First-principles data

MnHfO3 (space group R-3, no. 148) by DFT (PBE) => largest atomic moment 4.08 μB, magnetisation 0.00 T, lead of parallel spins over the best other order -35.9 meV per magnetic atom
Lu4O5S (space group P2/m, no. 10) by DFT (PBE) => density 8.93 g/cm³, energy above competing phases 79 meV/atom, cohesive energy 6.77 eV/atom
alpha-boron suboxide by r²SCAN+rVV10 => shear modulus 219 GPa, Young's modulus 503 GPa; vs lab value: shear modulus = 206 GPa (polycrystal), Young's modulus = 470 GPa (ceramic, 298 K, with <1% boron, extrapolated to zero porosity)
Mo2O5 (molybdenum pentoxide) (space group C2/c, no. 15) by r²SCAN+U => magnetic moment 0.29 μB per atom
W2HI2Br3 (space group Ama2, no. 40) by r²SCAN+U+rVV10 => largest atomic moment 1.17 μB, magnetisation 0.27 T
FeF2 (iron(II) fluoride) (space group C2/m, no. 12) by r²SCAN+U => magnetic moment 0.67 μB per atom; vs lab value: FeF2 (amorphous): saturation moment per atom = 1.3 μB (film, approximate; saturated at high field, below 21 K, magnetization)
Sr2NbMoO6 (space group P2_1/c, no. 14) by hybrid DFT (HSE06) => computed band gap 1.23 eV
CrTiO4 (space group Pmn2_1, no. 31) by r²SCAN+U (remark: the magnetic order is undecided) => magnetic moment 0.33 μB per atom
Ra2BaAg3P3 (space group P-62m, no. 189) by hybrid DFT (HSE06) => computed least direct gap 1.12 eV
Li2Ti2O5 (lithium dititanate) (space group P2/m, no. 10) by DFT (r2SCAN) => computed band gap 3.19 eV
NaBa2PuO6 (space group P2_1/c, no. 14) by DFT (r2SCAN) => computed least direct gap 2.21 eV
Pt3Pb2Se2 (space group R-3m, no. 166) by DFT (r2SCAN) => formation energy -0.35 eV per atom
ThPb (space group I4_1/amd, no. 141) by DFT (r2SCAN) => volume 30.8 Å³ per atom; vs lab value: volume = 29.15 Å³/atom (diffraction)
K2CO3 (potassium carbonate) (space group C2/c, no. 15) by DFT (r2SCAN) => volume 20.1 Å³ per atom; vs lab value: K2CO3 (P21/c): volume = 15.71 Å³/atom (diffraction)
NaMn2CoPH5 (space group I4mm) by r²SCAN+rVV10 => computed band gap 0.09 eV
Cr2UWO8 (space group P2, no. 3) by hybrid DFT (HSE06) => computed band gap 0.45 eV
V4O4(OH) (space group P1, no. 1) by r²SCAN+U => largest atomic moment 2.08 μB, magnetisation 0.00 T, lead of parallel spins over the best other order -169.6 meV per magnetic atom
perovskite strontium hafnium sulfide, gap: HSE06, wavelength: 450, thickness: 500 by r²SCAN with independent particles and HSE06's gap, where absorption reaches 1 per μm => photon energy at which absorption reaches 1 per μm 2.38 eV
Zr2CCl2 (space group R-3m, no. 166) by r²SCAN+rVV10 => density 4.88 g/cm³, cohesive energy 6.20 eV/atom, states at Fermi level 0.152 per eV per atom
Ho2Al7 (space group C2/m) by DFT (PBE) => density 4.95 g/cm³, energy above competing phases 29 meV/atom, states at Fermi level 0.24 per eV per atom
ClF5 (chlorine pentafluoride) (space group Cmc2_1, no. 36) by DFT (r2SCAN) => density 2.48 g/cm³, energy above competing phases -202 meV/atom, cohesive energy 1.61 eV/atom
Mg5(OH)10·18H2O (space group P1, no. 1) by DFT (r2SCAN) => computed least direct gap 4.56 eV
Sr2SiS4 (space group Ama2, no. 40) by DFT (PBE) => volume 25.8 Å³ per atom
Li2Fe5S8 (space group P1) by DFT (r2SCAN) => density 2.98 g/cm³, energy above competing phases 15 meV/atom
NaCu2InI6 (space group C2/m, no. 12) by hybrid DFT (HSE06) => computed least direct gap 0.82 eV
Fr2CdPbPo4 (space group C2) by r²SCAN+rVV10 => magnetic moment 0.00 μB per atom
KNa5O3 (space group P2_1/m, no. 11) by DFT (PBE) => bulk modulus 38 GPa
FeCoP (space group P4/nmm, no. 129) by DFT (r2SCAN) => volume 11.2 Å³ per atom
CaThTe2 (space group R3m, no. 160) by HSEsol => formation energy -1.54 eV per atom
Fe2MnGa (space group Cmcm, no. 63) by DFT (r2SCAN) => magnetic moment 2.10 μB per atom
YZrO2N (space group C2/c) by hybrid DFT (HSE06) => computed least direct gap 3.68 eV
Na2FeTiO4 (space group P2/m, no. 10) by DFT (r2SCAN) => spin polarisation of a current along its best direction 7 %, largest altermagnetic splitting 0.13 eV, mean altermagnetic splitting 0.046 eV, lead of the best altermagnetic order over the best other 0.0 meV per magnetic atom